HSE06@PBE predicts that ordered GeS0.25Se0.25Te0.5 (space group #6) has a computed direct band gap of 0.864 eV.
rev-vdW-DF2 predicts that Ti2PbGeO6 (space group #99) has a mh* (harmonic average over directions) of 0.603 m_e.
PBE+D3(BJ) predicts that NiBrI (space group #160) has a net spin moment of 0.0 Bohr magnetons per atom.
PBE+D3 predicts that ordered InGa0.5Al0.5S3 (space group #187) has an effective mass of electrons of 0.09 m_e.
SevenNet-0 (machine-learned potential) gives ordered HfSn0.5Si0.5O4 (space group #47) a formation energy from the elements of -2.7 eV per atom.
MACE-MPA-0 (machine-learned potential) gives HfMgSi (space group #194) (remark: without LO-TO splitting) a maximum zone-center phonon frequency (no LO-TO splitting) of 401 1/cm.
DFT-r2SCAN predicts that TaTiC2 (space group #59) (uniaxial strain ε = +1.6% along [100]) has a lowest optical phonon frequency at Γ (imaginary shown as negative) of 117.5 1/cm.
DFT-PBEsol gives KAlSiO4 (space group P31c) (-2% biaxial strain in the (0001) plane) a lowest optical phonon frequency at Γ (imaginary shown as negative) of 31.27 1/cm, a one-third of the trace of the high-frequency dielectric tensor of 2.514, a n∞ (orientational average) of 1.586 and a refractive index difference ne − no of 0.004. Experimentally, unstrained KAlSiO4 (kaliophilite) has a refractive index of 1.532 (at 589 nm, single tabulated index). Experimentally, unstrained KAlSiO4 (kalsilite, P63) has a size of the birefringence of 0.005 (at 589 nm).
DFT-PBE gives sodium niobate (space group #161) (uniaxial strain ε = +0.75% along [0001]) a volume per atom of 12 Å³ per atom. When unstrained NaNbO3 (R3c) is measured, the volume is 11.93 Å³/atom (84 K, diffraction).
DFT-r2SCAN predicts that orthorhombic zinc silicon nitride (under an applied pressure of 20 GPa) has a maximum first-shell bond length around zinc of 1.994 angstrom and a relative volume change of -7.566 %.
r²SCAN+D3(BJ) predicts that ordered Ba0.5Sr0.5TiO3 (space group #123) has an effective mass of electrons of 0.62 m_e.
DFT-PBE predicts that RbN2 (space group I4/mmm) has a formation energy from the elements of -0.3 eV per atom.
SevenNet-0 (machine-learned potential) gives ordered Ge0.125Si0.875C (space group #156) a volume per atom of 11 Å³ per atom.
DFT-r2SCAN predicts that GeMnO3 (space group #148) (using the GeTiO3 cell parameters) has a net spin moment of 0.6 Bohr magnetons per atom.
DFT-PBE predicts that ordered ZnGa0.5In1.5O4 (space group #8) has an effective mass of electrons of 0.16 m_e.
DFT-PBEsol predicts that cristobalite-type boron arsenate (biaxially strained by -0.75% in the (110) plane) has an elastic strain energy of 0.652 meV atom⁻¹ and an average in-plane stress (σxx + σyy)/2 (tensile > 0) of -0.884 GPa.
rVV10 gives AlB2N3 (space group #42) a mh* (harmonic average over directions) of 1.156 m_e.
DFT (LDA) predicts that rocksalt lead selenide has a volume per atom of 27 Å³ per atom. Measurements on it find a volume of 28.67 Å³/atom (298 K, diffraction).
rVV10 predicts that MgGe2PbO5 (space group #156) (under an applied pressure of 1.5 GPa) has a relative volume change of -3.865 %.
DFT-PBE predicts that sodium lanthanum tungstate (space group #82) (uniaxial strain ε = +1% along [001]) has an average lateral strain of -0.212 %.
PET-MAD-S 1.6 (machine-learned potential) gives ordered Cd0.5Hg0.5Se (space group #156) a volume per atom of 29 Å³ per atom.
PBE+U gives In4GdLi2 (space group #62) an a of 18.90 angstrom, a lattice parameter b of 4.726 angstrom and a c-axis length of 7.098 angstrom.
DFT-PBEsol gives Ba2ZrSnO6 (space group P4/mmm) (+3% biaxial strain in the (100) plane) an elastic strain energy of 24.27 meV atom⁻¹ and an average in-plane stress (σxx + σyy)/2 (tensile > 0) of 8.676 GPa.
GFN1-xTB (tight binding) predicts that 3C-gallium phosphide has an isotropic shear modulus μ (Hill approximation) of 39.45 GPa, a Young's modulus E in the Hill approximation of 99.34 GPa, a second-order elastic constant C11 of 105.6 GPa, a second-order elastic constant C12 of 50.26 GPa, a second-order elastic constant C44 of 50.07 GPa and a Poisson's ratio (Hill) of 0.259. In the lab, it shows a shear modulus of 56.5 GPa, a Young's modulus of 142 GPa, a C11 of 141.2 GPa (zincblende, single crystal, 300 K, n-type, 1-8e16 cm-3), a C12 of 62.03 GPa, a C44 of 70.33 GPa (single crystal, 300 K) and a Poisson's ratio of 0.244 (isotropic average of measured elastic constants).